PBEsol gives Cd₅Mg₂STe₆ (Cm) a volume of 32.1 Å^3/atom. r2SCAN gives AlHf₃P (Cmcm) a volume of 19.7 Å^3/atom. vdW-DF3-opt2 gives carbon dioxide (CO₂) (Pbcn) a volume of 14.1 Å^3/atom. In experiments on CO2 (Pa-3), the volume is 14.82 Å³/atom (150 K, diffraction). PBEsol predicts that AgCo₂Zr₂ (P4/mbm) has a volume of 15.8 Å^3/atom. PBEsol gives HfAc₂N₂S₂ (I4/mmm) (+1.5% uniaxial strain along [001]) a volume of 19.8 Å^3/atom. PBEsol gives aluminium telluride (Al₂Te₃) (I4₁md) (+1.2% uniaxial strain along [110]) a volume of 34.5 Å^3/atom. PET-MAD-S 1.6 (machine-learned potential) predicts that C₁₄H₁₈Br₂At₂N₂ (P-1) has a volume of 13.9 Å^3/atom. rVV10 gives C8H10N14O4 (P-1) (+1% biaxial strain in the (001) plane) a volume of 9.8 Å^3/atom. In the lab, unstrained C8H10N14O4 (P-1) shows a volume of 9.96 Å³/atom (150 K, diffraction). HSE06+D3(BJ) gives C₅H₈BrIN₂OTe (P-1) a volume of 13.5 Å^3/atom. r2SCAN gives Al₅N₂PAs₂ (R3m) a volume of 17.0 Å^3/atom. LDA gives YGaF6 (Fm-3m) a volume of 16.1 Å^3/atom. MACE-MPA-0 (machine-learned potential) gives FeNaCs₂F₆ (Fm-3m) a volume of 18.0 Å^3/atom. As measured, it has a volume of 16.68 Å³/atom (diffraction). r2SCAN-L gives ZrIr3Ga2 (P4/mmm) (at 5 GPa) a volume of 15.0 Å^3/atom. r2SCAN predicts that α-trizinc diphosphide (P4₂/nmc) (at 10 GPa) has a volume of 16.4 Å^3/atom. Measurements on Zn3P2 (P42/nmc) at ambient pressure find a volume of 18.59 Å³/atom (diffraction). r2SCAN+D3(BJ) predicts that ordered Sn₀.₅Ge₀.₅S₀.₅Se₁.₅ (P3m1) (+1.6% biaxial strain in the (0001) plane) has a volume of 24.1 Å^3/atom. r2SCAN gives VN₄ (P-1) (remark: not the ground state) a volume of 8.5 Å^3/atom. PET-OMAD-S (machine-learned potential) gives Mg2Pt4B (Cmmm) (at 9 GPa) a volume of 14.0 Å^3/atom. r2SCAN predicts that Ag₂GeS₂Te (Cmc2₁) has a volume of 25.2 Å^3/atom. SCAN+rVV10 predicts that GaSe (Fm-3m) has a volume of 20.3 Å^3/atom. As measured, GaSe (P63/mmc) has a volume of 24.13 Å³/atom (diffraction). r2SCAN+D3(BJ) predicts that GeSbTe₃ (R-3) has a volume of 32.5 Å^3/atom. MS-PBEl predicts that WPd (P4/nmm) has a volume of 15.2 Å^3/atom. r2SCAN gives VPO5 (P4/nmm) (started as P4/n) a volume of 11.6 Å^3/atom. In experiments on VPO5 (Pnma), the volume is 11.87 Å³/atom (diffraction). PBEsol gives VMnNaF₆ (P312) a volume of 13.4 Å^3/atom. r2SCAN predicts that NiUSb₂ (P4/nmm) (remark: not the ground state; doubtful) has a volume of 22.3 Å^3/atom.